Simulation summary

orthorhombic ordered Hg$_{0.5}$Mg$_{0.5}$Se (No. 26) (under biaxial strain of +3.6% in the (001) plane, other dimensions fixed) was studied in vdW-DF3-opt1, where its calculated minimum vertical band gap equals 0.445 eV.

orthorhombic ZrNbNiSi$_3$ (No. 38) was studied in PET-OMat-S (machine-learned potential), where its lowest optical phonon frequency at Γ (imaginary shown as negative) equals 126.1 cm^-1.

orthorhombic ZrRh (No. 62) was studied in r2SCAN+SOC, where its cell volume per atom equals 18 Å^3/atom. In the lab, it shows a volume of 19.66 Å³/atom (diffraction).

tetragonal CuTl$_2$PSe$_2$ (No. 119) was studied in vdW-DF2, where its cell volume per atom equals 31 Å^3/atom.

trigonal V$_6$N (No. 162) (lattice fixed to that of Mn$_6$N) was studied in PBEsol, where its D(E) averaged from about 0.2 eV below to about 0.2 eV above E$_F$ equals 1.237 states/eV per atom.

tetragonal NbPt (No. 123) was studied in PET-OMAD-S (machine-learned potential), where its isotropic shear modulus μ (Hill approximation) equals 118.9 GPa, its E$_{Hill}$ equals 302.0 GPa, its C$_{11}$ equals 414.6 GPa, its C$_{12}$ equals 80.45 GPa, its C$_{13}$ equals 154.9 GPa and its C$_{33}$ equals 362.3 GPa.

rhombohedral In$_2$B$_3$P$_3$As$_2$ (No. 160) was studied in PBEsol (remark: without LO-TO splitting), where its highest optical phonon frequency at Γ equals 800 cm^-1.

monoclinic K$_2$Cd$_2$OSe$_2$ (No. 12) (under biaxial strain of +1.5% in the (010) plane) was studied in MS-PBEl, where its strain-induced change in total energy equals 1.713 meV atom⁻¹ and its mean in-plane stress σ$_∥$ (positive = tensile) equals 0.746 GPa.

Within PBEsol, orthorhombic Cu2GeSe3 (Imm2) (+1% biaxial strain in the (010) plane, other dimensions held) (remark: without LO-TO splitting) is found to have a highest optical phonon frequency at Γ of 257 cm^-1.

Within PBEsol, CoV (Pm-3m) is found to have a D(E) averaged from about 0.2 eV below to about 0.2 eV above E$_F$ of 1.083 states/eV per atom, an avg. Fermi velocity v$_F$ of 2.576 10⁵ m/s, a spin polarization around the Fermi energy of 67.52 % and a maximum site-projected spin moment of 1.177 Bohr magnetons.

Within PBEsol, orthorhombic Ti$_3$WN$_2$ (No. 74) is found to have a formation enthalpy of -1.2 eV atom⁻¹.

Within r2SCAN+rVV10, monoclinic AlBN$_2$ (No. 7) is found to have a min. Al–1NN distance of 1.833 Å and a distance from Al to its farthest first-shell neighbor of 1.944 Å.